vdW-DF-C09 gives MoCo2Ni in P4/mmm a volume of 11.2 Å³/atom.
r2SCAN predicts that alpha-YC2 (-2% uniaxial strain along [110]) has a volume of 13.7 Å³/atom. Experiment gives unstrained YC2 (I4/mmm) a volume of 13.95 Å³/atom (diffraction).
PBEsol predicts that TiPd6Bi in P4/mmm has a volume of 15.6 Å³/atom.
MS0 gives MgPtGa in I4mm a volume of 15.5 Å³/atom.